Computed values

Compound & Symmetry & Case & Theory & Remark & Result & lab value \\
\hline
SnAlSr & P6$_3$/mmc, No. 194 & - & LAK & - & mean density of states in a window of roughly ±0.4 eV centred on E$_F$ 0.206 states/eV per atom & - \\
Sc & P6/mmm & - & GGA-PBEsol & - & cell volume per atom 23.5 A^3/atom & Sc (P63/mmc): volume = 24.81 Å³/atom (diffraction) \\
ZnSnTe$_2$ & R$\bar{3}$m, No. 166 & at 4 GPa & MACE-MPA-0 (machine-learned potential) & - & cell volume per atom 26.0 A^3/atom & - \\
FeInO3 & R32 & at 4 GPa & CHGNet 0.3.0 (machine-learned potential) & - & cell volume per atom 11.6 A^3/atom & FeInO3 (P63/mmc) at ambient pressure: volume = 11.67 Å³/atom (296 K, diffraction) \\
NbTaS$_8$ & P422, No. 89 & - & PET-MAD-S 1.6 (machine-learned potential) & - & polycrystalline shear modulus in the Voigt-Reuss-Hill approximation 56.17 GPa; VRH-averaged elastic modulus E 131.1 GPa; c$_{11}$ 173.2 GPa; c$_{12}$ 28.75 GPa; c$_{13}$ 9.78 GPa; c$_{33}$ 150.8 GPa & - \\
Co$_8$Nb$_3$Ta & R3m, No. 160 & uniaxially strained by -0.8% along [0001] & GGA-PBE & - & a-axis lattice constant 4.762 Å; unit-cell edge length c 23.09 Å; ρ 10.23 g/cm^3; ⟨d$_{NN}$⟩ 2.491 Å; shortest Co–neighbor distance in the first coordination shell 2.356 Å; longest Co bond length in the first coordination shell 2.394 Å & - \\
Ga8Se7S & Cm & - & MACE-MPA-0+D3(BJ) (machine-learned potential) & - & cell volume per atom 24.2 A^3/atom & - \\
SnSiC$_2$ & P6$_3$mc, No. 186 & - & PBE+D3 & doubtful: it includes the strain energy of another functional's geometry & formation enthalpy 0.43 eV/atom & - \\
ZrHfS$_2$TeSe & Pm, No. 6 & - & LDA & - & calculated band-gap energy 0.00 eV & - \\
NbTaN$_2$ & P321, No. 150 & uniaxially strained by -1.5% along [1$\bar{1}$00] & GGA-PBEsol & - & average transverse strain 0.394 % & - \\
MoWS$_3$Te & P3m1, No. 156 & +1.5% biaxial strain parallel to (0001) & PET-OMAD-S+D3(BJ) (machine-learned potential) & - & cell volume per atom 18.3 A^3/atom & - \\
InGaAl2O6 & R3 & R3 order with 62% unlike pairs & r²SCAN & - & formation enthalpy -2.62 eV/atom & - \\